{"compound": "SnGe3Si8", "space_group": "Cm, no. 8", "method": "PET-OMat-S (machine-learned potential)", "incompressibility [GPa]": 74}
{"compound": "tetragonal silicon disulfide", "experimental value": "a = 5.42, c = 8.718 Å (diffraction); SiS2 (orthorhombic, Ibam): density 2.02 g/cm³", "method": "DFT (LDA)", "unit-cell parameter a [Å]": 5.371, "unit-cell edge length c [Å]": 8.618, "calculated density [g cm⁻³]": 2.463, "⟨dNN⟩ [Å]": 2.129, "smallest interatomic separation [Å]": 2.129}
{"compound": "antimony trisulfide", "space_group": "C2/m, no. 12", "system": "neutral antisite S on the Sb sublattice (3-fold site), periodic cell with 30 atoms", "method": "PBE+D3", "cell spin magnetic moment [μ_B]": 1, "largest local magnetic moment (spin contribution) [μ_B]": 0.300}
{"compound": "Ni3Ga2Sb2", "space_group": "C2/m, no. 12", "system": "(110) face, film thickness 10.9 Å", "method": "DFT-PBE", "⟨dNN⟩ [Å]": 2.415, "film thickness t from the outermost nuclear positions [Å]": 9.562, "smallest interatomic separation [Å]": 2.356}
{"compound": "Ba2YInTe5", "space_group": "P21", "method": "DFT (r2SCAN)", "unit-cell parameter a [Å]": 4.568, "lattice parameter b [Å]": 14.31, "unit-cell edge length c [Å]": 10.49}
{"compound": "WGeSi", "space_group": "I4mm, no. 107", "system": "neutral H at an interstitial site, periodic cell with 27 atoms", "method": "DFT-PBE", "DOS near EF (about ±0.4 eV) [states/eV per atom]": 0.189}
{"compound": "CdZnSSe", "space_group": "R3m", "experimental value": "Cd0.5Zn0.5S0.5Se0.5 (wurtzite, P63mc): band gap 2.45 eV (film, 300 K, optical transmission)", "method": "PBE0@PBE", "calculated energy band gap [eV]": 2.87}
{"compound": "PdNiSi2", "space_group": "Pmc21, no. 26", "system": "(010) face, film thickness 11.9 Å", "method": "DFT-PBE", "⟨dNN⟩ [Å]": 2.349, "film thickness t from the outermost nuclear positions [Å]": 10.68, "smallest interatomic separation [Å]": 2.305}